Computed values

* CdTi2SnO6 in R3, #146, sheared by +5.4% between the [0001] and [11-20] axes: HSE calculated bandgap energy 2.3 eV
* NaScZr2O6 in P4/mmm, #123: GGA-PBEsol V/N 13 Å^3/atom
* B3 beryllium sulfide: r²SCAN calculated min. direct gap 6.234 eV
* ordered Ta0.5Nb0.5As0.5P0.5 in Imm2, #44: GGA-PBEsol V/N 16 Å^3/atom
* ordered In0.5Ga0.5N in P3m1, #156, (10-10) plane strained biaxially by +2%, remaining dimensions unchanged: LDA calculated bandgap energy 0.2 eV; vs observed: In0.5Ga0.5N (alloy, wurtzite, P63mc): band gap = 1.75 eV (film, 295 K, optical absorption)
* Mn in I4/mmm, at 6 GPa: MEAM (force field) H − H_bcc -8.170 meV atom⁻¹
* Sn5S4Se in Immm, -2% biaxial strain in the (001) plane: GGA-PBE V/N 25 Å^3/atom
* LiIn3 in Pm-3m, #221: GGA-PBEsol (remark: doubtful) N(E) within ~0.2 eV of EF 0.446 states/eV per atom, average band velocity magnitude at EF 10.56 10⁵ m/s
* HgCdSe2 in P3m1, at 1 GPa: SevenNet-l3i5 (machine-learned potential) V/N 30 Å^3/atom
* ordered WS0.5Se1.5 in P2/m, #10, (001) biaxial strain, ε = -1%: PBE+D3(BJ) total energy per atom referenced to zero strain 3.150 meV atom⁻¹, ⟨σ∥⟩ (tension positive) -2.576 GPa
* Y2CrN2O2 in P-6m2, #187, P = 3 GPa: MACE-MPA-0 (machine-learned potential) V/N 13 Å^3/atom
* KEuSb3 in Fddd: PBE+U highest spin moment of any atom 6.750 μB
* ordered Hg0.25Zn0.75Se in P3m1, #156: PET-OMat-S+D3(BJ) (machine-learned potential) lowest ω_opt(Γ) (< 0 if imaginary) 24.55 cm-1
* Zr3GeO8 in I-42m, #121, (001) biaxial strain, ε = +2.4%: LDA total energy per atom referenced to zero strain 19.31 meV atom⁻¹, ⟨σ∥⟩ (tension positive) 11.84 GPa
* ordered Ga0.25Al0.75N in P3m1, #156: PBE0@PBE calculated min. direct gap 5.375 eV; vs observed: Ga0.25Al0.75N (alloy, P63mc): band gap = 5.2 eV (film, doped, 295 K, photoluminescence)
* Sr2TiSnO6 in P4/mmm, #123, P = 4 GPa: MACE-MPA-0 (machine-learned potential) V/N 13 Å^3/atom
* RuNiSi2 in P2_1, #4, (100) biaxial strain, ε = +1.6%: LDA lowest ω_opt(Γ) (< 0 if imaginary) 136.7 cm-1
* rock-salt GaTe in Fm-3m, at 4 GPa: GGA-PBEsol N(E) within ~0.2 eV of EF 0.353 states/eV per atom
* IrRhCu6 in P-6m2, #187: PET-OMat-S (machine-learned potential) lowest ω_opt(Γ) (< 0 if imaginary) 74.05 cm-1
* SnSi5C6 in P3m1, #156, (0001) biaxial strain, ε = +2.4%: GGA-PBE perpendicular strain ε⊥ along the (0001) normal -0.515 %
* ordered In0.5Al0.5P in P-4m2, #115: MS2 calculated min. direct gap 2.179 eV; vs observed: In0.5Al0.5P (alloy, F-43m): smallest direct gap = 2.69 eV (film, 5 K)
* SnPbSi in P3m1, #156: PET-OMAD-S (machine-learned potential) V/N 26 Å^3/atom
* Hf2TiVO8 in C2/m, #12, (001) biaxial strain, ε = -1.6%: GGA-PBEsol longest O bond length in the first coordination shell 2.076 Å, perpendicular strain ε⊥ along the (001) normal 2.061 %
* ordered MoS1.5Te0.25Se0.25, sheet: GGA-PBEsol (remark: doubtful) conduction band minimum below the vacuum level 4.4 eV
* Zn4ReGa in F-43m, #216: GGA-PBEsol formation energy 0.3 eV/atom
* Ga3P2As in P3m1, #156, sheared by +4.5% between the [11-20] and [0001] axes: PBE+D3(BJ) directionally averaged hole effective mass (harmonic mean) 0.181 m0
* Pd2Co3 in I4/mmm, #139: SevenNet-0 (machine-learned potential) formation energy 0.0 eV/atom
* Tl2MnGeTe4 in I-42m, #121, (001) biaxial strain, ε = -2.4%: GGA-PBEsol unit-cell edge length a 8.087 Å, unit-cell edge length c 6.894 Å, volumetric mass density 7.709 g cm⁻³, mean NN distance 2.836 Å, smallest first-neighbour distance of manganese 2.699 Å, longest Mn bond length in the first coordination shell 2.699 Å; vs observed: unstrained Tl2MnGeTe4 (I-42m): a = 8.399, c = 6.963 Å (175 K, diffraction)
* ordered Hf0.6Zr0.4N in R-3m, #166, +2% strain along [1-100], no Poisson relaxation: PET-OMAD-S (machine-learned potential) total energy per atom referenced to zero strain 5.995 meV atom⁻¹, uniaxial tensile stress (negative in compression) 8.025 GPa
* Ti3VB4 in Pm, #6, (001) biaxial strain, ε = +3%: GGA-PBE unit-cell edge length a 4.645 Å, unit-cell parameter b 3.114 Å, unit-cell edge length c 5.930 Å, volumetric mass density 4.604 g cm⁻³, mean NN distance 2.084 Å, smallest first-neighbour distance of vanadium 2.286 Å
* α-quartz silica in P3_221, #154: GGA-PBEsol (remark: without LO-TO splitting) highest phonon wavenumber at q = 0 (without LO–TO splitting) 1140 cm-1; vs observed: highest zone-centre phonon = 1157 cm⁻¹ (1.5 K, infrared reflectivity fit)
* Sb2STe2 in Cm, #8, P = 3 GPa: SevenNet-0+D3(BJ) (machine-learned potential) V/N 27 Å^3/atom